DFT results

- tetragonal yttrium oxide [P-42_1c, no. 114]: MACE-MPA-0 (machine-learned potential) volume per atom 18.5 A^3/atom; vs measured: Y2O3 (Ia-3): volume 14.90 Å³/atom (295 K, diffraction)
- rhombohedral LiYS2 [R-3m, no. 166]: PET-OMat-S (machine-learned potential) volume per atom 20.4 A^3/atom
- wurtzite AlP [P63mc]: DFT-r2SCAN volume per atom 20.5 A^3/atom
- orthorhombic AlGa3N4 [Amm2, no. 38]: DFT-PBE volume per atom 11.8 A^3/atom